Calculated properties

We ran GFN1-xTB (tight binding) on Si₂CN₄ in Aea2, orthorhombic (uniaxial strain ∥ [100]: -2.4%) (remark: without LO-TO splitting) and found that its highest Γ-point phonon frequency is 2267 cm⁻¹. We ran r²SCAN on Pb4Cd2S3Se3 in C2/m (remark: without LO-TO splitting) and found that its highest Γ-point phonon frequency is 213 cm⁻¹. We ran HSE06 on RbY₂InS₄ in P-6m2, hexagonal (remark: without LO-TO splitting) and found that its highest Γ-point phonon frequency is 314 cm⁻¹. We ran PBEsol on Zr₃Au₂Cd in P4/mmm, tetragonal (remark: without LO-TO splitting) and found that its highest Γ-point phonon frequency is 177 cm⁻¹. We ran PET-MAD-S 1.6 (machine-learned potential) on Sr4Se2BrCl3 in Cm (remark: without LO-TO splitting) and found that its highest Γ-point phonon frequency is 198 cm⁻¹. When magnesium germanium diphosphide in I-42d, tetragonal (+2% biaxial strain parallel to (100), zero out-of-plane strain) is calculated with PBEsol (remark: without LO-TO splitting), the highest Γ-point phonon frequency is 361 cm⁻¹. We ran PBEsol on Ti₄Zn in I4/mmm, tetragonal (remark: without LO-TO splitting) and found that its highest Γ-point phonon frequency is 263 cm⁻¹. When Sc₂Zr₂CoNiZn₂ in I4mm, tetragonal (pressure: 4 GPa) is calculated with PET-OMat-S (machine-learned potential) (remark: without LO-TO splitting), the highest Γ-point phonon frequency is 260 cm⁻¹. When ordered AlP₀.₂₅Sb₀.₇₅ in I-42m, tetragonal is calculated with LDA (remark: without LO-TO splitting), the highest Γ-point phonon frequency is 395 cm⁻¹. We ran HSE06 on InAl3N2As2 in P3m1 (remark: without LO-TO splitting) and found that its highest Γ-point phonon frequency is 702 cm⁻¹. When Sc₂SnSe in R-3m, rhombohedral (constrained to the Sc₂GeSe lattice) is calculated with LDA (remark: without LO-TO splitting), the highest Γ-point phonon frequency is 300 cm⁻¹. When Ti₂Co₃NiAl₆ in I4mm, tetragonal (pressure: 1.5 GPa) is calculated with PBEsol (remark: without LO-TO splitting), the highest Γ-point phonon frequency is 390 cm⁻¹. When CuHg₂AlS₄ in I-4, tetragonal is calculated with HSE06 (remark: without LO-TO splitting), the highest Γ-point phonon frequency is 433 cm⁻¹. We ran r²SCAN on Si₅C in P-6m2, hexagonal (-3% uniaxial deformation along [1-100], cell otherwise fixed) (remark: without LO-TO splitting) and found that its highest Γ-point phonon frequency is 743 cm⁻¹. When SrYCuS₃ in Cmcm, orthorhombic is calculated with LDA (remark: without LO-TO splitting), the highest Γ-point phonon frequency is 316 cm⁻¹. We ran r²SCAN on Sc₄TiVCo₆ in C2/m, monoclinic (remark: doubtful; without LO-TO splitting) and found that its highest Γ-point phonon frequency is 305 cm⁻¹. When NbTaW in Imma, orthorhombic is calculated with r²SCAN (remark: without LO-TO splitting), the highest Γ-point phonon frequency is 286 cm⁻¹. We ran LDA on Cs₂KRuH₆ in Fm-3m, cubic (remark: without LO-TO splitting) and found that its highest Γ-point phonon frequency is 1823 cm⁻¹. We ran HSE06 on WMo₂ in Fd-3m, cubic (remark: without LO-TO splitting) and found that its highest Γ-point phonon frequency is 393 cm⁻¹. We ran PBEsol on AgCu₆Ge in P-6m2, hexagonal (remark: without LO-TO splitting) and found that its highest Γ-point phonon frequency is 243 cm⁻¹. We ran SevenNet-l3i5+D3(BJ) (machine-learned potential) on CuAu-ordered copper indium disulfide (+3% biaxial strain parallel to (110), zero out-of-plane strain) (remark: without LO-TO splitting) and found that its highest Γ-point phonon frequency is 273 cm⁻¹. When unstrained CuInS2 (I-42d) is measured, the highest zone-centre phonon is 328 cm⁻¹ (infrared spectroscopy). When stannite Cu2CdSiTe4 in I-42m (+1.5% biaxial strain in the (001) plane, other dimensions held) is calculated with PET-OMAD-S (machine-learned potential) (remark: without LO-TO splitting), the highest Γ-point phonon frequency is 332 cm⁻¹. When La₂Zn₂PSbO₂ in P4mm, tetragonal (+3% uniaxial deformation along [100], cell otherwise fixed) is calculated with PBEsol (remark: without LO-TO splitting), the highest Γ-point phonon frequency is 403 cm⁻¹. When Mg₂CuSn in P4/mmm, tetragonal is calculated with PBEsol (remark: without LO-TO splitting), the highest Γ-point phonon frequency is 257 cm⁻¹.